DFT (r2SCAN) predicts that Nb3Mo2Ru5 in P4/mmm, No. 123 has a calculated band gap of 0.0 eV.
mBEEF gives L12 TiAl3 (-1% [110] uniaxial strain) a calculated band gap of 0.0 eV. Measurements on unstrained TiAl3 (phase not stated) find a band gap of 0 eV (metallic, no gap).
HSEsol predicts that RhNiCu3Al5 in P4mm, No. 99 (ε_biax = +2% in the (100) plane) has a calculated band gap of 0.0 eV.
DFT (PBEsol) predicts that Zr2CoSi2 in C2/m, No. 12 (-0.75% [001] uniaxial strain) has a calculated band gap of 0.0 eV.
hybrid DFT (HSE06) predicts that TiW4Se10 in P-3m1, No. 164 has a calculated band gap of 0.0 eV.
hybrid DFT (HSE06) gives CoPd4Zn in P4/mmm, No. 123 (under an applied pressure of 6 GPa) a calculated band gap of 0.0 eV.
revM11 predicts that InGaAl4Sb4As2 in Cm has a calculated band gap of 5.2 eV.
rSCAN gives Si3Mo2C2N3 in R3m, No. 160 (under an applied pressure of 16 GPa) a calculated band gap of 0.0 eV.
DFT (PBEsol) predicts that Zn2SiO4-V in Imma, No. 74 has a calculated band gap of 2.2 eV. In the lab, Zn2SiO4 (willemite, R-3) shows a band gap of 5.4 eV.
rev-vdW-DF2 gives NbSn2Se6 in C2/m, No. 12 (under an applied pressure of 2 GPa) a calculated band gap of 0.0 eV.
rVV10 predicts that C8H18N2O4 in C2/m, No. 12 (under an applied pressure of 2 GPa) has a calculated band gap of 4.7 eV.
hybrid DFT (HSE06) gives CdZn3O4 in R-3m, No. 166 a calculated band gap of 1.9 eV. Experimentally, CdZn3O4 (alloy, P63mc) has a band gap of 2.46 eV (film, near-band-edge luminescence).
SCAN+rVV10 predicts that Hf2V3Co in R-3m (at 15 GPa) has a calculated band gap of 0.0 eV.
hybrid DFT (HSE06) gives GdPdSn in P-62m a calculated band gap of 0.0 eV.
TASK gives chalcopyrite CdSnP2 a calculated band gap of 1.4 eV. As measured, it has a band gap of 1.23 eV (77 K, direct, A transition, photoluminescence).
DFT (r2SCAN) gives Ta7In in Cmmm, No. 65 (under an applied pressure of 6 GPa) a calculated band gap of 0.0 eV.
DFT (LDA) predicts that Rb2KNb3O9 in P3m1, No. 156 (under an applied pressure of 6 GPa) has a calculated band gap of 1.9 eV.
hybrid DFT (HSE06) gives AuInS2 in P42/m, No. 84 (ε_biax = +0.5% in the (001) plane) a calculated band gap of 3.7 eV.
DFT (r2SCAN) predicts that Pd2Si in P-62m, No. 189 (-0.75% [11-20] uniaxial strain) has a calculated band gap of 0.0 eV. Measurements on unstrained Pd2Si (P-62m) find a band gap of 0 eV (a metal, no gap).
WC predicts that Sr4O2TeSe in Amm2, No. 38 has a calculated band gap of 1.5 eV.
hybrid DFT (HSE06) predicts that Ir3Fe in Cmcm, No. 63 (under biaxial strain of +2% in the (001) plane, other dimensions fixed) has a calculated band gap of 0.0 eV.
HSE06+D3 gives Pt5S8Se2 in P-3m1 (at 2 GPa) a calculated band gap of 0.5 eV.
DFT (LDA) gives InAlTe2 in R-3m, No. 166 a calculated band gap of 0.0 eV.
DFT (PBEsol) gives VMnIrRh in Pmmm, No. 47 (ε_biax = +1.5% in the (001) plane) (remark: doubtful) a calculated band gap of 0.0 eV.
hybrid DFT (HSE06) gives Mg2CdZnTe4 in Pm a calculated band gap of 2.2 eV.
DFT (r2SCAN) predicts that AlInBi4Se8 in P2/m, No. 10 (+2% [100] uniaxial strain) has a calculated band gap of 0.0 eV.
DFT (PBEsol) gives CoNiSi in Pnma, No. 62 (under an applied pressure of 20 GPa) a calculated band gap of 0.0 eV.
TPSS predicts that ScSbS in P4/nmm has a calculated band gap of 0.0 eV.
DFT (r2SCAN) predicts that Hf4MoWPb2 in P4/mmm has a calculated band gap of 0.0 eV.
hybrid DFT (HSE06) gives WNi5Al4 in P4/mmm (+3% biaxial strain in the (001) plane) a calculated band gap of 0.0 eV.
hybrid DFT (HSE06) predicts that Hf3SSe2Te3 in P3m1, No. 156 (ε_biax = +0.8% in the (0001) plane) has a calculated band gap of 0.0 eV.
evGW0@r2SCAN gives SrLaGaO4 in I4mm, No. 107 a calculated band gap of 5.5 eV.